Computed values

Formula & Space group & System & experiment & Theory & Remark & Result \\
\hline
H₂FeO₂ & - & freestanding sheet & - & HSE03 & doubtful: the result may owe much to the strain of another method's geometry & E_vac − E_VBM 2.5 eV \\
WMoSe2Te2 & P3m1 & neutral W-on-Te antisite (next to 3 Mo), 24-atom cell, from the pure elements & - & r²SCAN & doubtful: it includes the strain energy of another functional's geometry & formation energy E_f 5.0 eV \\
4H-CdI₂ & #186 & freestanding sheet, 1 layer & - & r2SCAN+rVV10 & - & E_vac − E_VBM 6.6 eV \\
AuInO₂ & #166 & nitrogen dopant on an oxygen site, 12.5% N & - & r²SCAN & - & unit-cell edge length a 3.311 Å; unit-cell parameter c 18.65 Å; average distance from the dopant site to its 4 nearest neighbors 2.123 Å; volume change per atom -0.395 % \\
ZrWTe₈ & #89 & (100) face, 19.8 Å film & - & PBE & - & γ_surf 0.2 J m-2 \\
Sr₂OsH₆ & #225 & - & - & PW91 & doubtful & reciprocal of the direction-averaged inverse hole effective mass 5.086 m_0 \\
In₃NAs₂ & #119 & (100) face, 6.1 Å film & - & r²SCAN & - & γ_surf 0.7 J m-2 \\
Sc8P3I3 & P-1 & S substituting for I (site 1 of 2), 1 in 6 & - & PBE & - & substitution energy -3.5 eV \\
SiCO₄ & #20 & (110) face, 4.4 Å film & - & PBEsol & - & average nearest-neighbor distance 1.435 Å; film thickness (nucleus to nucleus) 2.265 Å; closest atom–atom distance 1.370 Å \\
PtNiGe₂ & #14 & (010) face, 11.9 Å film & - & PBEsol & - & average nearest-neighbor distance 2.384 Å; film thickness (nucleus to nucleus) 10.89 Å; closest atom–atom distance 2.285 Å \\
Pb₂SSe & #59 & - & - & PBE & - & unit-cell edge length a 4.308 Å; cell length b 6.130 Å; unit-cell parameter c 8.625 Å; theoretical density 7.662 g/cm^3; average nearest-neighbor distance 3.016 Å; closest atom–atom distance 2.995 Å \\
Au3NbSe3S & R3m & W substituting for Nb, 1 in 4 & - & RPBE & doubtful: the moment doesn't fit the electron count, so bands are partly filled on this k-mesh & total spin magnetic moment of the cell 0.899 μB; max. atomic spin moment m_s 0.482 μB \\
ScVGe₂ & #31 & (100) face, 5.6 Å film & - & LDA & - & work function 3.8 eV \\
AgAlTe₂ & #166 & neutral tellurium vacancy, 52-atom cell & - & PBE & - & mean outward relaxation of the nearest neighbours around the defect 0.189 Å; greatest distance moved by any host atom 0.300 Å \\
Al₃In₂GaSe₆ & - & freestanding sheet & - & PBE & doubtful & CBM depth below vacuum 3.7 eV \\
PtCu & #12 & (100) face, 6.6 Å film & - & r²SCAN & - & γ_surf 2.0 J m-2 \\
Ti₃WC₂ & #46 & nitrogen dopant on a carbon site (next to 4 Ti and 2 W), 1 in 8 & - & PBE & - & N(E) within ~0.4 eV of E_F 0.664 states/eV per atom \\
Sc₂Ta₂GaAs & #22 & neutral scandium on the gallium site, 36-atom cell & - & r2SCAN+D3(BJ) & - & N(E) within ~0.4 eV of E_F 0.453 states/eV per atom \\
CaGaAl₂As & #156 & (11-20) face, 8.5 Å film & - & LDA & doubtful: it includes the strain energy of another functional's geometry & γ_surf 0.8 J m-2 \\
BiSbS₃ & #8 & freestanding sheet, 1 layer & - & PBE+D4 & - & effective mass of electrons 0.28 m_0 \\
Cd₂Zn₂TeSe₃ & #42 & - & - & PBE & - & theoretical density 5.333 g/cm^3; average nearest-neighbor distance 2.572 Å; unit-cell edge length a 8.531 Å; cell length b 8.586 Å; unit-cell parameter c 12.24 Å; mean bond length at the Te site for 4-fold coordination 2.739 Å \\
In₃GaS₆ & #146 & - & - & PBE & - & isotropic aggregate V_S 2.220 km/s; elastic Debye temperature θ_D 266.2 K \\
2H-TaS2 & P63/mmc & - & volume = 19.18 Å³/atom (diffraction) & PBE+D3(BJ) & - & mean atomic volume 19 Å³/atom \\
CuAl4 & Immm & neutral Al vacancy (next to 8 Al and 4 Cu), 35-atom cell, Al-rich & - & optB88-vdW & doubtful: it includes the strain energy of another functional's geometry & formation energy E_f 0.1 eV \\